Simulation summary

Task: estimate the PBEsol result for bismuth (Fm-3m).
Answer: electronic density of states near the Fermi level (within about 0.2 eV) 0.719 states/eV per atom, mean Fermi speed 12.68 10⁵ m/s and energy relative to the C2/m phase 111.2 meV/atom

Task: estimate the PBEsol result for a sheet of Nb2SeTe3.
Answer: electronic density of states near the Fermi level (within about 0.2 eV) 0.913 states/eV per atom

Task: estimate the PBEsol result for Hf3Zr2CN4 (R3m) (+2% biaxial strain in the (10-10) plane).
Answer: electronic density of states near the Fermi level (within about 0.2 eV) 0.305 states/eV per atom, total energy per atom referenced to zero strain 14.28 meV/atom and mean in-plane stress (negative in compression) 9.784 GPa

Q: What does PBEsol give for NdMn2Si2 (I4/mmm) (+2.25% uniaxial strain along [110])?
A: The electronic density of states near the Fermi level (within about 0.2 eV) is 1.846 states/eV per atom, the spin polarization ratio near the Fermi energy is 64.22 %, the maximum spin magnetic moment on a single atom is 2.876 Bohr magnetons and the uniaxial stress (tension positive) is 3.949 GPa.
In the lab, unstrained NdMn2Si2 (I4/mmm) shows an ordered moment of 2.83 μB (for Nd, 1.6 K, neutron diffraction).

Task: estimate the AM05 result for LiGe (Immm).
Answer: electronic density of states near the Fermi level (within about 0.2 eV) 0.184 states/eV per atom and mean Fermi speed 6.498 10⁵ m/s

Q: What does r2SCAN give for MnCuF4 (Cmmm)?
A: The electronic density of states near the Fermi level (within about 0.2 eV) is 0.328 states/eV per atom, the spin polarization ratio near the Fermi energy is 100 % and the maximum spin magnetic moment on a single atom is 3.841 Bohr magnetons.

Task: estimate the PBE result for PdFeGaAl (P4mm) (remark: doubtful).
Answer: electronic density of states near the Fermi level (within about 0.2 eV) 0.269 states/eV per atom

Task: estimate the LDA result for Li2Be2CTe (P4mm) (at 20 GPa).
Answer: electronic density of states near the Fermi level (within about 0.2 eV) 0.181 states/eV per atom